Crystal  Symmetry  Method  Computed Eg [eV]  observed
ordered Ga1.5Al0.5O3  R3  TPSS  3.3  Ga1.5Al0.5O3 (alloy, monoclinic beta, C2/m): band gap 5.15 eV (film, XPS energy loss onset)